Zn2CaPBr3 [#6] was studied in GGA-PBEsol, where its average volume per atom equals 26 Å3/atom.
ZnMgSe2 [#115] was studied in PBEsol+D3(BJ), where its average volume per atom equals 23 Å3/atom.
AlCuNiZr [#216] was studied in PET-OMat-S (machine-learned potential), where its average volume per atom equals 15 Å3/atom.
Within GGA-PBEsol, OsMn2Si [#47] (-1.2% biaxial strain in the (100) plane) (remark: doubtful) is found to have an average volume per atom of 12 Å3/atom.
ZrSe2Cl2 [P-1] was studied in r²SCAN+D3(BJ), where its average volume per atom equals 26 Å3/atom.
TiZrGeSi3 [#5] was studied in HSE, where its average volume per atom equals 16 Å3/atom.
GaGe2Sb [#122] (at 1.5 GPa) was studied in r²SCAN, where its average volume per atom equals 25 Å3/atom.
BiSeO [#139] was studied in MACE-MPA-0 (machine-learned potential), where its average volume per atom equals 21 Å3/atom.
Within GGA-PBEsol, Sc6Si2TeSe3 [#5] (remark: doubtful: it relaxed to a cell whose proportions differ from the given one's by over 8%) is found to have an average volume per atom of 21 Å3/atom.
AlCuIrNb [#216] was studied in GGA-PBEsol, where its average volume per atom equals 14 Å3/atom.
Within r²SCAN+rVV10, LaIrGe2Sn [#107] is found to have an average volume per atom of 21 Å3/atom.
Within HSE12, WV6Ge [#200] is found to have an average volume per atom of 13 Å3/atom.
RuPb2 [I4/mcm] (at 4.5 GPa) was studied in r²SCAN+SOC, where its average volume per atom equals 21 Å3/atom.
Within HSE, VWTiC3 [#156] is found to have an average volume per atom of 10 Å3/atom.
PdIrTa6 [#139] was studied in HSE, where its average volume per atom equals 17 Å3/atom.
GaMoNbSc [#99] was studied in optB88-vdW, where its average volume per atom equals 18 Å3/atom.
Within r²SCAN, PbSr3S4 [#47] is found to have an average volume per atom of 27 Å3/atom.
Within LC-ωPBE, TaNO [I41md] is found to have an average volume per atom of 13 Å3/atom. In experiments on TaNO (P21/c), the volume is 10.66 Å³/atom (diffraction).
Within MACE-MPA-0+D3(BJ) (machine-learned potential), MgBaO2 [#129] is found to have an average volume per atom of 15 Å3/atom.
Within GGA-PBEsol, Cs3BO3 [#176] is found to have an average volume per atom of 29 Å3/atom.
Within r²SCAN, Au3Ti [#221] is found to have an average volume per atom of 18 Å3/atom.
Within GGA-PBEsol, InBN2 [P-4m2] is found to have an average volume per atom of 10 Å3/atom.
HfAuNiCu [Pmmm] was studied in LDA, where its average volume per atom equals 14 Å3/atom.
Within r²SCAN, LuSbO3 [#160] is found to have an average volume per atom of 17 Å3/atom.